Computed values

Task: estimate the HSE06+D3 result for Hf₂SnS₅Se (P3m1, #156) (+3% biaxial strain parallel to (0001), zero out-of-plane strain).
Answer: computed Eg^dir 2.252 eV, hole eff. mass (directional harmonic avg.) 0.345 mₑ, strain energy Es 19.92 meV per atom and mean biaxial stress (tension positive) 4.388 GPa

Q: What does r²SCAN give for Nb₂Si₃C₅ (I4̄m2, #119) (-3.6% biaxial strain parallel to (001), zero out-of-plane strain)?
A: The density of states within about 0.2 eV of the Fermi energy is 0.237 states/eV per atom, the strain energy Es is 49.91 meV per atom and the mean biaxial stress (tension positive) is -19.88 GPa.

Q: What does r²SCAN give for BaP3 (P21/c) (remark: doubtful)?
A: The hole eff. mass (directional harmonic avg.) is 0.822 mₑ.

Task: estimate the PET-OMat-S (machine-learned potential) result for Ti₂TaNbCo₄Al₄ (Cm, #8) (biaxial ε∥ = -3%, (001) plane).
Answer: mean atomic volume 13.7 Å^3/atom

Q: What does HSE06+D3(BJ) give for C18H8N4O2 (C2/m) (+1% uniaxial strain along [100]) (remark: doubtful)?
A: The me* is 1.39 mₑ.

Task: estimate the DFT-LDA result for NiCo₆Ge (P6̄m2, #187) (+1.5% biaxial strain parallel to (0001), zero out-of-plane strain).
Answer: net magnetic moment μ 1.10 μB per atom

Task: estimate the GGA-PBEsol result for Sc₂In₃AlN₆ (P3m1, #156).
Answer: Voigt–Reuss–Hill shear modulus 120.5 GPa, Young's modulus E in the Hill approximation 301.4 GPa, elastic stiffness coefficient c11 377.7 GPa, elastic stiffness coefficient c12 127.0 GPa and elastic stiffness coefficient c13 99.40 GPa

Task: estimate the r²SCAN result for SrMoO₄ (I4/mcm, #140) (remark: doubtful).
Answer: hole eff. mass (directional harmonic avg.) 1.692 mₑ

Q: What does GGA-PBEsol give for NiSe₂ (C2/m, #12) (biaxial ε∥ = +1.2%, (001) plane)?
A: The computed VBM–CBM gap is 0.00 eV.

Task: estimate the r2SCAN+D3(BJ) result for ZrMo2Se8 (P-3m1).
Answer: hole eff. mass (directional harmonic avg.) 0.504 mₑ

Task: estimate the MACE-MPA-0 (machine-learned potential) result for Hf₃ZrO₂Te₂ (P3m1, #156) (remark: without LO-TO splitting).
Answer: ω_max(Γ) 253 1/cm

As measured, Zr3In (Pm-3m) has a volume of 22.18 Å³/atom (diffraction).
Task: estimate the MACE-MPA-0 (machine-learned potential) result for Zr₃In (P6₃/mmc, #194).
Answer: mean atomic volume 22.5 Å^3/atom